Simulation summary

DFT (r2SCAN) run on Lu₃Co₂Si₃ (Cmcm) finished: volume per atom = 17 Å^3/atom
r2SCAN+U run on FeMoF6 (C2/m) (remark: the magnetic order is undecided) finished: maximum local magnetic moment = 4.09 μB, magnetization = 0.06 T, energy by which FM order is favored over the best competing order = -58 meV per magnetic atom
DFT (r2SCAN) run on Ti₉Mo₃Al₄ (Pm-3m) finished: net magnetization = 0.0 Bohr magnetons per atom
r2SCAN+rVV10 run on PdTe₄ (P2₁/c) finished: ρ = 7.27 g/cm³, formation energy with respect to competing phases = 92 meV per atom, crystal binding energy relative to isolated atoms = 3.01 eV atom⁻¹, density of states at the Fermi energy = 0.41 per eV per atom
r2SCAN+U run on Ni2Sn3O8 (R-3m) finished: calculated minimum direct energy gap = 2.88 eV
DFT (r2SCAN) run on AgOF (001) (P-1) finished: VBM depth below vacuum = 5.4 eV
DFT (r2SCAN) run on V₃MnFe₂ (P-3m1) finished: maximum local magnetic moment = 2.89 μB, magnetization = 0.28 T, abs(P(EF)) = 61 %
DFT (r2SCAN) run on lithium metaborate (Pca2₁) finished: volume per atom = 7 Å^3/atom; vs measured: LiBO2 (P21/c): volume = 9.26 Å³/atom (diffraction)
DFT (r2SCAN) run on barium orthovanadate (0001) (R-3m) finished: VBM depth below vacuum = 4.7 eV
hybrid DFT (HSE06) run on AlVO4 (I-4) finished: calculated band gap = 5.0 eV
r2SCAN+rVV10 run on GeSb₂Se₅ (P2₁/m), without spin polarization finished: ρ = 5.21 g/cm³, crystal binding energy relative to isolated atoms = 3.18 eV atom⁻¹
DFT (r2SCAN) run on Cu₇O₃ (Pmmm) finished: ρ = 7.41 g/cm³, formation energy with respect to competing phases = 29 meV per atom, crystal binding energy relative to isolated atoms = 4.01 eV atom⁻¹, density of states at the Fermi energy = 0.16 per eV per atom